DFT results

formula & space group & system & functional & result & expt. \\
\hline
CuTaS$_3$ & Pnma, #62 & P incorporated on the S sublattice & the study of a defect (r2SCAN, against HSE06's band edges) & defect formation energy for a midgap Fermi level, minimized over the allowed atomic chemical potentials 1.59 eV & - \\
Sc$_2$Rh$_5$B$_2$Te & P4/mbm, #127 & - & PBEsol, with faces that a learned potential relaxed and DFT didn't & 5 nm particle formation energy from slabs optimized with a machine learning potential rather than DFT -0.575 eV/atom & - \\
Sc2CBr2 & P-3m1 & - & HSE06 hybrid DFT & calculated bandgap 1.48 eV & - \\
Li$_3$BiS$_4$ & P6$_3$/mmc, #194 & - & r2SCAN+rVV10 & formation enthalpy -0.97 eV/atom & - \\
Gadox (Gd$_2$O$_2$S) & - & - & r2SCAN meta-GGA & V/N 17.2 Å3/atom & volume = 17.12 Å³/atom (diffraction) \\
LaGaSi & I4$_1$md, #109 & - & r2SCAN meta-GGA & V/N 22.5 Å3/atom & - \\
Ir on 2-plane AlP on GaP(110) & - & - & PBEsol line-up and work functions (HSE06 valence edge cancels) & slope parameter S 0.12 & - \\
Na$_2$Tb$_2$ThCl$_{12}$ & P1, #1 & - & r2SCAN+rVV10 & V/N 23.3 Å3/atom & - \\